First-principles data

| Crystal | Symmetry | Case | Functional | Remark | Work function [eV] | expt. |
|---|---|---|---|---|---|---|
| monoclinic Zr3Zn4In2 | C2/m, #12 | (010) slab, 4.4 Å film | r2SCAN | - | 4.31 | - |
| tetragonal Y5Sn3 | I4/mcm, #140 | (101) slab, 10.8 Å film | r2SCAN | - | 3.36 | - |
| tetragonal NbSiSb | P4/nmm, #129 | (100) slab, 5.4 Å film | TASK | - | 4.07 | - |
| Sr2CaAu2 | P4/mbm | (100) surface, 12.1 Å film | r2SCAN | - | 2.64 | - |
| rhombohedral TaNiSi | R-3m, #166 | (10-11) slab, 13.2 Å film | HSE06 | - | 4.78 | - |
| orthorhombic VF3 | Pnma, #62 | (001) slab, 7.8 Å film | PBEsol | - | 5.73 | - |
| tetragonal ScFeC2 | P4/nmm, #129 | (100) slab, 9.9 Å film | MGGAC | - | 3.68 | - |
| tetragonal MoCr4 | I4/m, #87 | (100) slab, 16.1 Å film | MS0 | - | 4.30 | - |
| HfTa2Nb2 | - | (0001)-oriented film, about 10 Å thick (on the ordered crystal's own axes), with V for the outermost Ta | PBEsol | - | 4.16 | - |
| orthorhombic CaMg5Ag2 | Immm, #71 | (100) slab, 5.4 Å film | r2SCAN | - | 3.50 | - |
| Mo2VO6 | P42/mnm | (001) surface, 8.3 Å film | AM05 | doubtful: the cell's symmetry or starting geometry may have kept it from a lower structure | 4.36 | - |
| monoclinic CaMgAuIn | C2/m, #12 | (110) slab, 8.2 Å film | r2SCAN | - | 3.82 | - |
| Au3Sn2 | Fdd2 | (010) surface, 3.5 Å film | PBEsol | - | 4.43 | - |
| hexagonal Nb | P6_3/mmc, #194 | (10-10) slab, 4.7 Å film | PBEsol | - | 3.96 | Nb (Im-3m): work function = 4.02 eV (one particular crystal face) |
| Fe2CoNi | Pmmm | (110) surface, 8.1 Å film | vdW-DF2 | - | 4.83 | - |
| monoclinic Ca5Ag | C2/m, #12 | (100) slab, 12.1 Å film | HSE06 | - | 2.90 | - |
| Pt2Ag | - | (11-20)-oriented film, about 12 Å thick ({110} on the underlying cubic axes) | PBEsol | - | 5.00 | - |
| orthorhombic HfFeB4 | Cmmm, #65 | (110) slab, 11.1 Å film | PBEsol | - | 5.38 | - |
| BaAuGa2 | - | (001)-oriented film, about 14 Å thick (on the ordered crystal's own axes), with In for the outermost Ga | PBEsol | - | 3.75 | - |
| monoclinic Pd2Au6Al | C2/m, #12 | (100) slab, 14.1 Å film | r²SCAN+SOC | - | 5.02 | - |
| trigonal Y2C | P-3m1, #164 | (11-20) slab, 5.3 Å film | HSE06 | - | 2.95 | Y2C (R-3m): work function = 2.9 eV (polycrystal, photoelectron spectroscopy) |
| YCu4Al2 | I4/mmm | (101) surface, 7.9 Å film | r2SCAN | - | 4.80 | - |
| SrAl | R-3m | (11-20) surface, 4.5 Å film | HSE03 | - | 2.87 | - |
| hexagonal Zr2TiN | P6_3/mmc, #194 | (11-20) slab, 7.9 Å film | PBEsol | - | 3.16 | - |
| FeCo2Ni2 | R-3m | (10-11) surface, 4.2 Å film | PBEsol | - | 4.77 | - |
| MoMn2Al | - | (110)-oriented film, about 8 Å thick, with Sn for the outermost Al | LDA | - | 4.41 | - |
| orthorhombic VRh | Cmmm, #65 | (100) slab, 8.6 Å film | r²SCAN+SOC | - | 4.56 | - |
| W2Mo3S2Se8 | - | Al substituting for Mo (site 3 of 3) in a sheet, 1 in 6 | PBEsol | - | 5.10 | - |
| hexagonal SrLaIn | P6_3/mmc, #194 | (10-10) slab, 9.7 Å film | mBEEF | - | 3.26 | - |
| NbRh | - | (101)-oriented film, about 11 Å thick | HSEsol | - | 4.40 | - |
| monoclinic Pd8Au2Te | C2/m, #12 | (100) slab, 6.9 Å film | r²SCAN+SOC | - | 5.01 | - |
| rhombohedral Ba2NiP | R3m, #160 | (11-20) slab, 8.2 Å film | PBEsol | - | 2.31 | - |